[RPBE] intermetallic CoCu in P-6m2, hexagonal, uniaxial strain ε = -1% along [11-20]: volume = 11.8 Å³/atom
[DFT-PBEsol] Ta3ZrC4 in Cmmm: volume = 11.3 Å³/atom
[PET-OMat-S (machine-learned potential)] PbGe₄S₅ in I4/mmm, tetragonal: volume = 22.3 Å³/atom
[DFT (LDA)] cobalt metal in Fm-3m, cubic: volume = 10.1 Å³/atom [lab value: volume = 11.13 Å³/atom (diffraction)]